{"compound": "SnPbO2", "system": "two-dimensional (2D) nanosheet, +4% equibiaxial in-plane strain", "method": "DFT-PBE", "remark": "without LO-TO splitting", "highest Γ-point phonon frequency [cm^-1]": 439}
{"compound": "FeBiO3", "space_group": "R3c", "method": "LAK", "remark": "not the ground state", "largest on-site spin moment [Bohr magnetons]": 4.163, "lab value": "ordered moment 4.11 μB (rhombohedrally distorted perovskite, single crystal, for Fe)"}
{"compound": "AlInO3", "space_group": "R3m", "system": "+1.6% [0001] uniaxial strain", "method": "SevenNet-l3i5+D3(BJ) (machine-learned potential)", "cell volume per atom [Å^3/atom]": 11.2}
{"compound": "MnBiSrO4", "space_group": "C2", "method": "DFT-r2SCAN", "net magnetization [Bohr magnetons per atom]": 0.57}
{"compound": "GaIn2Sb3", "space_group": "P3m1", "method": "DFT-PBE", "bulk modulus B0 [GPa]": 38}
{"compound": "CdNiPd2", "space_group": "Pmm2", "system": "spins antiparallel between neighbouring (010) planes", "method": "DFT-PBE", "net magnetization [Bohr magnetons per atom]": 0.00}
{"compound": "NiAs-type MoN", "system": "-2% [1-100] uniaxial strain", "method": "DFT-PBE", "computed bandgap [eV]": 0.00, "lab value": "unstrained MoN (phase not stated): band gap 0 eV (a metal, no gap)"}
{"compound": "ZnTe", "space_group": "P63mc", "system": "at p = 6 GPa", "method": "GLLB-SC", "computed lowest direct bandgap [eV]": 2.730, "lab value": "ZnTe (cubic, F-43m) at ambient pressure: band gap 2.2 eV (298 K)"}
{"compound": "MoNbSe4", "space_group": "P-6m2", "system": "(0001) in-plane biaxial strain of -1.2%", "method": "rev-vdW-DF2", "strain-induced change in total energy [meV/atom]": 4.117, "direction-averaged in-plane stress σip (positive for tension) [GPa]": -2.443}
{"compound": "Cu2ThSi2", "space_group": "P4/nmm", "method": "r2SCAN+SOC", "electronic density of states near the Fermi level (within about 0.2 eV) [states/eV per atom]": 0.247}
{"compound": "SnCdO2", "space_group": "I4mm", "system": "keeping the MgSnO2 lattice", "method": "PBE+D3(BJ)", "lowest zone-centre optic mode frequency (negative when imaginary) [cm^-1]": 120.7}
{"compound": "MoReS3Te", "space_group": "P3m1", "system": "at 1 GPa", "method": "PBE+D3(BJ)", "a-axis lattice constant [angstrom]": 3.271, "unit-cell parameter c [angstrom]": 12.08, "mass per unit volume [g/cm^3]": 7.507, "mean distance to the closest neighbouring atom [angstrom]": 2.448, "minimum first-shell distance around Mo [angstrom]": 2.404, "first-shell Mo bond distance (max.) [angstrom]": 2.705}